Simulation summary

We ran rev-vdW-DF2 on monoclinic NaZrAsO5 (space group C2/c) (remark: doubtful: it includes the strain energy of another functional's geometry) and found that its formation energy from the elements is -2.38 eV atom⁻¹.
When MgCdV2O7 (space group C2) is calculated with DFT-LDA, the formation energy from the elements is -2.53 eV atom⁻¹.
When tetragonal Ca4Cl3FAt4 (space group I-42m) is calculated with HSE06+D3, the mean atomic volume is 30.9 A^3/atom.
We ran DFT-LDA on FeCoAl2 (space group Fm-3m) (at 5 GPa) and found that its lowest ω_opt(Γ) (< 0 if imaginary) is 258.6 cm-1.
We ran GGA-PBEsol on monoclinic CaPb2Br5Cl (space group Cm) and found that its formation energy from the elements is -1.46 eV atom⁻¹.
When tetragonal In3BP4 (space group P-4m2) is calculated with DFT-LDA, the theoretical bandgap is 0.16 eV.
We ran HSE on triclinic Cd2Hg4Te3SSe2 (space group P1) and found that its theoretical bandgap is 0.43 eV.
We ran GGA-PBEsol on SrTiN2 (space group I-42d) and found that its mean atomic volume is 15.2 A^3/atom.
In experiments on BaMoO4 (I41/a), the band gap is 4.43 eV (Urbach fit of absorption edge). When tetragonal barium molybdate(VI) (space group I41/amd) is calculated with DD-r2SCANH, the theoretical bandgap is 6.98 eV.
We ran rVV10 on orthorhombic Sb4Se3 (space group Pnma) (1.5 GPa) and found that its mean atomic volume is 30.3 A^3/atom.
When orthorhombic Sc2AlN3 (space group Pmmn) is calculated with DFT-LDA, the theoretical bandgap is 0.30 eV.
We ran GGA-PBEsol on monoclinic BaSrPtI (space group P21/m) and found that its average distance d_avg from Sr to the 4 nearest atoms is 3.177 angstrom and its average distance d_avg from Ba to the 4 nearest atoms is 3.248 angstrom.